[PBE] theta-tantalum mononitride, (0001)-plane biaxial strain: -1%: volume = 10.6 Å³/atom [measured: unstrained TaN (P-6m2): volume 10.78 Å³/atom (diffraction)]
[PET-MAD-S 1.6+D3(BJ) (machine-learned potential)] ordered InTe₀.₅Se₀.₂₅S₀.₂₅ (P3m1), P3m1 configuration, 12% heteroatomic pairs: volume = 31.5 Å³/atom